InP / HSEsol / volume: 25.1 Å³/atom; vs experimental value: volume 25.27 Å³/atom (diffraction)
BaLiB9O15 (space group R-3c) / BLYP / volume: 12.2 Å³/atom; vs experimental value: volume 11.37 Å³/atom (293 K, diffraction)
cubic SrF2, single point on the r2SCAN geometry / QSGW / calculated band gap: 13.42 eV
ilmenite TiNiO3 / r2SCAN+rVV10 / lattice constant a: 5.014 Å / lattice constant c: 13.667 Å; vs experimental value: a = 5.031, c = 13.788 Å (ilmenite, 298 K)
TbRbSe2 (space group R-3m), structure relaxed with r2SCAN+rVV10 / HISS (remark: 4f levels left out) / calculated least direct gap: 3.90 eV
celestine (SrSO4) / revTPSS / calculated band gap: 6.29 eV
beta-Ga2Se3 (space group Cc), on the r2SCAN structure / CAM-B3LYP / calculated least direct gap: 4.61 eV; vs experimental value: band gap 1.98 eV (β, 300 K, electrical)
marcasite-type RuSb2 (space group Pnnm) / LDA / volume: 20.6 Å³/atom; vs experimental value: volume 21.05 Å³/atom (diffraction)
MgNaF3 (space group Pnma) / PET-OMAD, Reuss's bound at 300 K, on a structure that the potential relaxed and DFT didn't / bulk modulus: 64 GPa; vs experimental value: bulk modulus 75.7 GPa (orthorhombic perovskite, 298 K, adiabatic, isotropic average)
Ti4CdCu3O12 (space group Im-3) / GGA-PBEsol / volume: 10.0 Å³/atom; vs experimental value: volume 10.09 Å³/atom (diffraction)
Fe2MnSi (space group Fm-3m) / r2SCAN+D3 / spin moment of Fe: 0.86 μB / spin moment of Mn: 2.73 μB; vs experimental value: ordered moment 2.3 μB (L2_1 full Heusler, for Mn, neutron diffraction)
scheelite-type MoCaO4 / GGA-PBE / lattice constant a: 5.282 Å / lattice constant c: 11.571 Å; vs experimental value: a = 5.226, c = 11.43 Å (scheelite, 298 K, X-ray diffraction)
B2 CoTi, single point on the r2SCAN geometry / RPA / cohesive energy: 4.72 eV per atom
WNa2O4 (space group Fd-3m) / r2SCAN+D3 / electronic permittivity: 2.75
CeCu2Si2 (space group I4/mmm) / GGA-PBE / elastic constant C33: 189 GPa / elastic constant C44: 91.9 GPa / elastic constant C66: 66.1 GPa
kieserite-type FeSO4·H2O / vdW-DF3-opt2 / calculated band gap: 0.35 eV